DFT results

LiNb$_{8}$O$_{10}$ [I4$_{1}$/amd]; r2SCANh; mean atomic volume 12.3 Å³/atom
Ca$_{3}$RuO$_{6}$ [R$\bar{3}$]; DFT-r2SCAN; mean atomic volume 13.7 Å³/atom
YPb$_{3}$ [Pm$\bar{3}$m]; DFT-r2SCAN; mean atomic volume 28.7 Å³/atom [measured: volume = 27.89 Å³/atom (diffraction)]
orthorhombic perovskite ScAlO$_{3}$; r2SCAN+rVV10; mean atomic volume 9.2 Å³/atom [measured: volume = 9.30 Å³/atom (283 K, diffraction)]
RhTe [P6$_{3}$/mmc]; r2SCAN+rVV10; mean atomic volume 19.7 Å³/atom [measured: volume = 19.51 Å³/atom (diffraction)]
SrCa2Zn2 [Cmmm]; DFT-r2SCAN; mean atomic volume 31.8 Å³/atom
VSiO$_{3}$ [C2/c]; r2SCAN+U; mean atomic volume 10.5 Å³/atom
CuZn$_{2}$TeO$_{6}$ [Ibca]; r2SCAN+U; mean atomic volume 11.1 Å³/atom
K3Cu3Nb2Se8 [C2/c]; r2SCAN+rVV10; mean atomic volume 26.8 Å³/atom
Ca3RhC4 [C2/m]; DFT-r2SCAN; mean atomic volume 16.0 Å³/atom
Mg$_{5}$Se$_{4}$S [Immm]; DFT-r2SCAN; mean atomic volume 19.9 Å³/atom
stannite Cu$_{2}$CdGeSe$_{4}$ [I$\bar{4}$2m]; DFT-HSE06; mean atomic volume 23.4 Å³/atom
CaCu2SiTeSe3 [Cm]; DFT-r2SCAN; mean atomic volume 24.1 Å³/atom
Gd$_{2}$WO$_{6}$ [P2$_{1}$2$_{1}$2$_{1}$]; r2SCAN+U; mean atomic volume 13.5 Å³/atom
CoCuAl3 [P3m1]; DFT-r2SCAN; mean atomic volume 13.9 Å³/atom
Pr$_{2}$MnZrO$_{6}$ [P2$_{1}$/c]; r2SCAN+U; mean atomic volume 13.6 Å³/atom
Rb$_{2}$Sb$_{4}$S$_{7}$ [P$\bar{1}$]; r2SCAN+rVV10; mean atomic volume 30.3 Å³/atom [measured: Rb2Sb4S7 (P21/c): volume = 28.39 Å³/atom (diffraction)]
Na₂USe₃ [#12]; r2SCAN+U; mean atomic volume 26.5 Å³/atom
Mo3Ni2N [P4132]; DFT-r2SCAN; mean atomic volume 12.0 Å³/atom [measured: volume = 12.17 Å³/atom (diffraction)]
KMo$_{3}$S$_{3}$ [P6$_{3}$/m]; r2SCAN+rVV10; mean atomic volume 20.7 Å³/atom
La$_{2}$Cu$_{2}$Sn [P4/mbm]; DFT-r2SCAN; mean atomic volume 23.8 Å³/atom
LiMo2O4 [Imma]; r2SCAN+U; mean atomic volume 11.9 Å³/atom
Ga$_{2}$Si$_{3}$O$_{8}$ [P$\bar{1}$], no spin; r2SCANh; mean atomic volume 14.2 Å³/atom
K$_{2}$ZrV$_{2}$O$_{8}$ [P$\bar{3}$m1], no spin; r2SCAN+U; mean atomic volume 18.8 Å³/atom